Computed values

formula	symmetry	case	theory	calculated minimum vertical band gap [eV]	experimental value
phenacite-type germanium nitride	-	(0001) in-plane biaxial strain of -3.6%, no out-of-plane cell relaxation	DFT-PBEsol	2.835	-
In2O3	Pnma	-	HSE06@PBE	1.526	In2O3 (Ia-3): optical gap 3.7 eV (roughly, the onset of strong absorption, above a weak onset, at an unstated temperature)
C	Fd-3m	-1.5% biaxial strain in the (111) plane	DFT-HSE06	6.686	unstrained C (diamond, Fd-3m): smallest direct gap 7.12 eV (natural diamond, onset of direct absorption, optical absorption)
indium gallium aluminum oxide (In2GaAlO6)	R3	uniaxial [11-20] strain of +3%	HSE06@PBE	3.615	-
magnesium cadmium telluride (MgCdTe2)	I-42d	-	revPBE+D3(BJ)	1.833	-
Sn2SeS3	-	sheet, +3% biaxial strain in its plane	HSE06@PBE	2.042	-
Cd2ZnSe3	P3m1	-	DFT (LDA)	0.638	Cd2ZnSe3 (alloy, P63mc): band gap 1.99 eV (295 K, photoluminescence)
MgCdGe2O6	R3	-	HSE06@PBE	3.954	-
AlB2N3	Cmc21	16 GPa	HSE06@PBE	6.098	-
chalcopyrite-type zinc germanium phosphide	-	uniaxial [001] strain of +1.5%	HSE06@PBE	2.162	unstrained ZnGeP2 (chalcopyrite, I-42d): smallest direct gap 2.37 eV (298 K)
Ga3PAs2	I-4m2	-	DFT-PBE	0.581	-
trirutile zinc tantalate	-	-	PBE0@PBE	5.412	ZnTa2O6 (Pbcn): band gap 4.36 eV